Computed values

Crystal & Symmetry & experiment & Functional & Remark & Result \\
\hline
BaNd2CuO5 & P4/mbm, #127 & - & r2SCAN+D4 & 4f moments left out & magnetic moment 0.11 Bohr magnetons per atom \\
LaRu4Sb12 & Im-3, #204 & a = 9.278 Å (filled skutterudite) & revPBE+D3 & - & lattice parameter along the a axis 9.223 Å \\
tarapacaite (K2CrO4) & - & volume = 16.84 Å³/atom (diffraction) & optB86b-vdW & - & mean atomic volume 16.4 A^3/atom \\
strontiofluorite (SrF2) & - & formation enthalpy = -289 kcal/mol (298 K) & r2SCAN-L & - & E_form -4.07 eV atom⁻¹ \\
K6Yb3P5S20 & C2/c, #15 & - & r2SCAN+rVV10 & - & energy required to separate the solid into free neutral atoms 3.85 eV atom⁻¹ \\
CeAl2 & Fd-3m, #227 & volume = 21.74 Å³/atom (diffraction) & r2SCAN+D4 & - & mean atomic volume 21.0 A^3/atom \\
theta-Fe4Al13 & - & - & HSEsol & - & mean atomic volume 14.3 A^3/atom \\
zinc-blende GaP & F-43m & formation enthalpy = -102.5 kJ/mol, or -0.5312 eV/atom (zincblende, 300 K) & revPBE+D3 & - & E_form -0.39 eV atom⁻¹ \\